First-principles data

orthorhombic Eu2CoMoO6 (space group Immm); PBE+U; average volume per atom 13 Å³ per atom
rhombohedral Ba2LaSbO6 (space group R-3); r2SCAN; average volume per atom 16 Å³ per atom
trigonal TiWN (space group P3m1), uniaxial strain ε = -1.5% along [0001]; PBE; average volume per atom 12 Å³ per atom
Cd3S2Se (space group Cm), -1.5% biaxial strain in the (100) plane; LDA; average volume per atom 25 Å³ per atom
RbCl (space group P63/mmc); LDA; average volume per atom 39 Å³ per atom [lab value: RbCl (Fm-3m): volume = 35.63 Å³/atom (diffraction)]
tetragonal CaNi2Si2 (space group I4/mmm), at 6 GPa; PET-MAD-S 1.6 (machine-learned potential); average volume per atom 14 Å³ per atom
corundum-type In2O3 (space group R-3c); PBE; average volume per atom 13 Å³ per atom [lab value: volume = 12.61 Å³/atom (diffraction)]
trigonal B2NP (space group P3m1); BLYP; average volume per atom 9 Å³ per atom
monoclinic Ge3C2 (space group Cm), under biaxial strain of -0.75% in the (001) plane; PBE; average volume per atom 14 Å³ per atom
trigonal CsAu3Se2 (space group P-3m1); MACE-MPA-0 (machine-learned potential); average volume per atom 34 Å³ per atom [lab value: volume = 29.64 Å³/atom (diffraction)]
orthorhombic GaAl3P2As2 (space group Pmm2); PBEsol; average volume per atom 22 Å³ per atom
trigonal PbSi5C3Ge3 (space group P3m1); MACE-MPA-0 (machine-learned potential); average volume per atom 17 Å³ per atom
monoclinic W2GeSi3 (space group Cm); PBEsol; average volume per atom 14 Å³ per atom
trigonal Ge3Sn (space group P3m1); GFN1-xTB (tight binding); average volume per atom 26 Å³ per atom
rhombohedral Mg2CdZn2S5 (space group R3m); MACE-MPA-0 (machine-learned potential); average volume per atom 23 Å³ per atom
cubic WNi2Al (space group Fm-3m); PET-OMat-S (machine-learned potential); average volume per atom 13 Å³ per atom